Simulation summary

Na2AgPO4 in I-42m
functional: HSE
calculated band gap: 3.39 eV

MgZr2Pt in P4mm, (110)-oriented surface, 11.7 Å thick film
functional: HSE
calculated band gap: 0.00 eV

Nb5W3 in Cmmm
functional: HISS
calculated band gap: 0.00 eV

Cs2CaCdI6 in P-3m1
functional: TASK
calculated band gap: 3.74 eV

SrPd4Si2 in P42/mnm
functional: HSE12s
calculated band gap: 0.00 eV

Ta5Mo4 in I4/mmm
functional: HSE12
calculated band gap: 0.00 eV

La2Sb in I4/mmm, (100)-oriented surface, 4.6 Å thick film
functional: WC
calculated band gap: 0.00 eV
measured: bulk La2Sb (I4/mmm): band gap = 0 eV (a metal, no gap)

ZrNbO4 in C2/m, (001)-oriented surface, 19.2 Å thick film
functional: r2SCAN-L
remark: doubtful: a missing or small moment may come from starting with too little spin, or none
calculated band gap: 0.00 eV

TaAu5, (10-10) film, about 13 Å thick ({11-20} on the underlying hexagonal axes), with Cu for the outermost Au
functional: GGA-PBEsol
calculated band gap: 0.00 eV

SrTe in P63/mmc
functional: DFT-LDA
calculated band gap: 1.76 eV
measured: SrTe (Fm-3m): smallest direct gap = 3.6 eV (optical spectroscopy)

hexagonal Laves phase Be2Re, (10-10)-oriented surface, 7.5 Å thick film
functional: HISS
calculated band gap: 0.00 eV

AgCoF4 in Cmmm, (010)-oriented surface, 7.2 Å thick film
functional: GGA-PBEsol
remark: not the ground state
calculated band gap: 0.00 eV

Pt3TeS4Se in R3, two-dimensional (2D) nanosheet, layer number N = 1
functional: DFT-LDA
calculated band gap: 1.45 eV

Ca2Cu3Zn in P63/mmc
functional: WC
calculated band gap: 0.00 eV

CaLa2Ag3Au3 in P-62m
functional: r2SCAN+D4+SOC
calculated band gap: 0.00 eV

Gd3CuO6 in P-1, (110) surface, 11.8 Å film
functional: HISS
remark: doubtful: the cells may differ in a second way, such as a distortion that only some of them made, so their differences needn't come from the stated change
calculated band gap: 2.57 eV

Mg2RhCoSb2 in Ibam
functional: HSE
calculated band gap: 0.00 eV

TiNiGe2 in P4/nmm, (100) surface, 7.4 Å film
functional: HSE03
calculated band gap: 0.00 eV

Zr8C3N2 in C2/m, (110) surface, 5.6 Å film
functional: HSE
calculated band gap: 0.00 eV

orthorhombic-I HfO2 in Pbca, (010)-oriented surface, 5.0 Å thick film
functional: r²SCAN
calculated band gap: 4.39 eV
measured: bulk HfO2 (phase not stated): band gap = 5.65 eV (300 K)

CeFe2P2 in I4/mmm
functional: mBEEF
calculated band gap: 0.00 eV

SrCa3Zn2 in P4/mmm, (101)-oriented surface, 14.3 Å thick film
functional: GGA-PBEsol
calculated band gap: 0.00 eV

CrAl12, (001) film, about 8 Å thick
functional: GGA-PBEsol
calculated band gap: 0.00 eV

Sn2NiF6 in P-3, (10-10)-oriented surface, 15.2 Å thick film
functional: HSE
calculated band gap: 4.42 eV

Hf2TaSi2 in P4/mbm, (100) surface, 16.9 Å film
functional: DFT-LDA
calculated band gap: 0.00 eV

TiVN2 in P4/mmm
functional: optPBE-vdW
calculated band gap: 0.00 eV

Ag2SnS2Se in Cmc21
functional: DFT-LDA
remark: doubtful: the gap is so narrow that the bands may be crossed or inverted
calculated band gap: 0.03 eV

CdHfF6, slab cut parallel to the (001) plane, approximately 8 Å thick
functional: DFT-LDA
calculated band gap: 5.17 eV

GaVO4 in C2/m, (001) surface, 6.2 Å film
functional: HSE
calculated band gap: 3.89 eV

Si2C in I41/amd, (110)-oriented surface, 4.6 Å thick film
functional: HSE03
calculated band gap: 0.32 eV

TaNb2Mo3 in Amm2, (010) surface, 6.4 Å film
functional: HSE
calculated band gap: 0.00 eV

Mg2ZrTi, slab cut parallel to the (110) plane, approximately 8 Å thick, with Zn on the outermost Mg sites
functional: r²SCAN
calculated band gap: 0.00 eV